First-principles data

| crystal | symmetry | system | expt. | method | remark | result |
|---|---|---|---|---|---|---|
| FeIr7 | Fm-3m | - | - | PBEsol | not the ground state | elastic constant C44 266.0 GPa; largest spin moment on one atom 2.693 μB; Poisson's ratio (Hill average) 0.235; longitudinal speed of sound in a polycrystal 5.487 km/s; transverse speed of sound in a polycrystal 3.230 km/s; elastic Debye temperature 444.5 K |
| YSc2In3N6 | P-3m1 | - | - | PBEsol | doubtful | mean electronic relative permittivity 10.32; mean lattice thermal conductivity at 300 K 7.811 W/(m K); lattice thermal conductivity across the c axis at 300 K 8.591 W/(m K); lattice thermal conductivity along the c axis at 300 K 6.250 W/(m K); mean lattice thermal conductivity at 300 K with a single isotope of each element 7.814 W/(m K); long-wavelength refractive index (mean over directions) 3.213 |
| bct Si | I4/mmm | at 6 GPa | Si (diamond cubic, Fd-3m) at ambient pressure: band gap 1.12 eV (300 K, absorptance spectroscopy with Tauc analysis) | GW (G₀W₀@r2SCAN) | - | calculated band gap 0.61 eV |
| Hg3NBr3 | Pm | on the lattice of Hg3NI3 | - | SOGGA | - | calculated smallest direct gap 0.449 eV |
| L12 Ni3Mn | - | - | saturation moment per atom 1.015 μB (ordered, annealed 3 weeks at 470 C, extrapolated to infinite field and 0 K, specific magnetization) | LAK | - | net magnetic moment 1.44 μB/atom |
| GeSiC | P3m1 | at 1.5 GPa | - | PBEsol | - | resistivity times mean free path, ρλ (along c) 19.06 10⁻¹⁶ Ω m² |
| Zr2MoSi6 | C222 | - | - | r2SCAN | - | lattice constant a 4.850 Å; lattice constant b 8.536 Å; lattice constant c 6.697 Å; density 5.354 g/cm³; mean distance to the nearest neighbour 2.584 Å |
| HfZrN2O | I4mm | +1.5% uniaxial strain along [110] | - | LDA | - | calculated band gap 1.50 eV |
| As2O3 | P-421c | - | As2O3 (senarmontite type, Fd-3m): static permittivity 3.3 | PBEsol | - | static dielectric constant 10.3 |
| VW2MoSi8 | Cmmm | - | - | HSE06 | - | density of states within about 0.4 eV of the Fermi level 0.206 states/eV per atom |
| ordered Ga0.5Al1.5NP | P3m1 | under biaxial strain of +4.5% in the (0001) plane | - | MACE-MPA-0 (machine-learned potential) | - | energy relative to the unstrained cell 30.09 meV/atom; mean in-plane stress, positive in tension 6.407 GPa |
| Fe3GaSi2 | P6/mmm | -0.8% biaxial strain in the (0001) plane | - | PBEsol | - | net magnetic moment 0.00 μB/atom |
| RbLiSe | P4/nmm | - | - | PBEsol | - | volume 25.8 Å³/atom |
| PbMg4Te2SSe2 | Cm | - | - | SOGGA | - | hole mass (harmonic mean over directions) 0.384 m_e; energy of mixing from PbMg4S3Se2 and PbMg4Te3Se2 in the C2/m structure 22.91 meV/atom |
| La6As2SbBi3 | C2/m | at 6 GPa | - | LDA | - | calculated band gap 0.00 eV |
| CdRh2In | Fm-3m | - | - | SevenNet-0 (machine-learned potential) | - | highest zone-centre vibration of the computed cell 167.7 cm⁻¹ |